DFT (PBEsol) gives γ''-NbNi<sub>3</sub> a formation energy of -0.33 eV per atom. In experiments on NbNi3 (Pmmn), the formation enthalpy is -130 kJ/mol, or -0.33 eV per atom (give or take 0.049, by calorimetry).

MACE-MPA-0 (machine-learned potential) predicts that SnZrMoSe6 in P3m1 (remark: doubtful: it includes the strain energy of another functional's geometry) has a formation energy of -0.63 eV per atom.